DFT results

Crystal  Space group  Case  Method  Remark  Result  experimental value
ZnTe  I-4m2  neutral Zn vacancy, under -1.2% of biaxial strain in the (001) plane, 32-atom cell, Zn-rich  DFT (PBE)  -  E_f 2.3 eV  -
β-silicon nitride  -  O substitutional on N (site 2 of 2), 1 in 16  DFT (PBE)  doubtful  substitution energy E_sub 1.1 eV  -
β-bismuth monoiodide  C2/m, #12  neutral missing Bi atom (5-fold site), 24-atom cell  vdW-DF  -  computed maximum gap around the Fermi energy 0.725 eV; computed energy separation between the highest filled and lowest empty states 0.000 eV  BiI (C2/m): band gap = 0.12 eV (at 316 K, by angle-resolved photoemission, on a single crystal)
PbSnO2  P4/nmm, #129  2D slab, 4 layers  revPBE+D3(BJ)  -  cleaving energy 0.7 J m⁻²  -
rhombohedral BTO  -  Fe substitutional on Ti, 1 in 7  DFT (PBE)  -  unit-cell parameter a 5.731 Å; lattice parameter c 7.085 Å; average bond length at the dopant site (3 nearest neighbors) 1.847 Å; lattice volume change on a per-atom basis -0.322 %  -
SnGe3  C2/m, #12  (001)-oriented surface, 21.5 Å film, hydrogen-capped  PET-OMat-S (machine-learned potential)  -  excess energy per unit surface area vs. the bulk and free H2 molecules 0.517 J m⁻²  -
CeCo2Si2  I4/mmm  neutral Si vacancy, 25-atom cell  DFT (PBEsol)  doubtful: the average over energy may be far from the value at the Fermi level itself, and can even change the other way  density of electronic states g(E) within roughly 0.4 eV on either side of the Fermi level 1.438 states/eV per atom  -
NbMo  Cmmm, #65  (010)-oriented surface, 9.1 Å film  DFT-LDA  doubtful: it includes the strain energy of another functional's geometry  specific surface energy 2.8 J m⁻²  -
CdI2-type magnesium bromide  -  2D slab, 1 layer  r2SCAN+D3(BJ)  -  CBM depth below vacuum 2.0 eV  -
W2SSe3  P-6m2, #187  neutral Se-on-W antisite defect (site 1 of 3), 36-atom cell, from the pure elements  r2SCAN+D3(BJ)  -  E_f 5.3 eV  -
Rb3Au3Sb2  R-3m  -  DFT (PBEsol)  doubtful  static dielectric constant ε_0 17  -
C49 hafnium digermanide  -  (001)-oriented surface, 7.4 Å film  DFT (PBE)  -  work function Φ 4.0 eV  -